Calculated properties

PdAl2 in Fm-3m, -1.5% biaxial strain in the (110) plane, other dimensions held
functional: MEAM (force field)
energy difference ΔE with respect to the unstrained lattice: 5.108 meV atom⁻¹
mean in-plane stress (negative in compression): -3.614 GPa

UAuGa in P6_3/mmc
functional: GGA-PBEsol
remark: without LO-TO splitting
top zone-centre optical mode: 169 cm⁻¹

Ru2TaVO8 in Imm2
functional: r²SCAN
lattice parameter a: 6.609 Å
unit-cell edge length b: 6.665 Å
c-axis length: 5.746 Å
theoretical density: 7.375 g/cm^3
average distance from each atom to its closest neighbor: 1.928 Å
minimum first-shell distance around V: 1.833 Å

MgO
functional: LDA
ν_H: 0.168
polycrystalline longitudinal sound velocity: 9.690 km/s
isotropic aggregate V_S: 6.120 km/s
θ_D from elastic constants: 959.1 K
experiment: Poisson's ratio = 0.18 (298 K), longitudinal speed of sound = 9.709 km/s (rock salt, 293 K, Hill average of single-crystal constants, resonance), transverse speed of sound = 6.03 km/s, Debye temperature = 950 K (cubic, single crystal)

Hf4Ru3Zn in P4/mmm, at 2 GPa
functional: AM05
DOS within ~0.2 eV of E_F: 0.270 states/eV per atom

NiGaSn2O6 in R3
functional: CHGNet 0.3.0 (machine-learned potential)
lowest optical-branch frequency at the BZ center (negative for an imaginary mode): 92.68 cm⁻¹

Y3ScO6 in R-3
functional: HSE06+BSE
index of refraction at 589 nm (excitons included): 2.060

V2MoSn in Ama2, +1.5% biaxial strain in the (010) plane
functional: LDA
theoretical band gap E_g: 0.00 eV

MgLa3N in Pmmm, -1% biaxial strain in the (010) plane
functional: r²SCAN
V/N: 27.8 Å^3/atom

Co2Pt in P-3m1
functional: PET-OMat-S (machine-learned potential)
bulk modulus: 210 GPa

Co3GeTe4 in I-42m
functional: HSE06
remark: doubtful
theoretical band gap E_g: 0.31 eV

Ga2SeS in R3m, -1% biaxial strain in the (0001) plane
functional: r²SCAN+D3(BJ)
direction-averaged hole mass m_h (harmonic mean): 0.414 m0
energy difference ΔE with respect to the unstrained lattice: 2.115 meV atom⁻¹
mean in-plane stress (negative in compression): -1.403 GPa

L12 PtCu3, +2% biaxial strain in the (110) plane
functional: GGA-PBEsol
DOS within ~0.2 eV of E_F: 0.477 states/eV per atom
energy difference ΔE with respect to the unstrained lattice: 8.983 meV atom⁻¹
mean in-plane stress (negative in compression): 5.902 GPa

Ba2Zn2Sn in C2/c
functional: GGA-PBEsol
DOS within ~0.2 eV of E_F: 0.691 states/eV per atom
Voigt–Reuss–Hill shear modulus: 13.87 GPa
Young's modulus (Voigt–Reuss–Hill average): 36.55 GPa
ν_H: 0.318
polycrystalline longitudinal sound velocity: 2.945 km/s
isotropic aggregate V_S: 1.521 km/s

IrCo5 in P-62m
functional: r²SCAN
bulk modulus: 242 GPa

Ti4CrN5 in I4/mmm
functional: SCAN+rVV10
DOS within ~0.2 eV of E_F: 0.351 states/eV per atom
spin polarization near E_F: -15.62 %
max. atomic spin moment m_s: 2.524 μB

Sr2AgTl in P2_1/m
functional: BEEF-vdW
DOS within ~0.2 eV of E_F: 0.861 states/eV per atom

YOCl in Pmmn
functional: MGGAC
electron effective mass m*: 0.98 m0

Mg2Cu3Si-type Mn2Co3Ge
functional: HSE12s
V/N: 14.8 Å^3/atom

MgTiN2 in I41/amd
functional: LDA
formation energy per atom: -1.67 eV per atom

RhNi3Cu4 in I4/mmm, at 15 GPa
functional: MACE-MPA-0 (machine-learned potential)
V/N: 11.1 Å^3/atom

CaAgSb in Pnma, +0.5% biaxial strain in the (001) plane
functional: GGA-PBEsol
V/N: 24.1 Å^3/atom
experiment: unstrained CaAgSb (Pnma): volume = 24.75 Å³/atom (diffraction)

KB2SbO6 in R-3
functional: r²SCAN
remark: doubtful
direction-averaged hole mass m_h (harmonic mean): 3.167 m0

In2CS in I-42d, +1.5% uniaxial strain along [110]
functional: r²SCAN
absorption edge at α = 10 μm⁻¹: 2.522 eV
reflectance R at λ = 589 nm: 26.11 %
n(589 nm): 3.055
extinction coefficient at 589 nm: 0.305
n(193 nm): 1.880
extinction coefficient at 193 nm: 2.006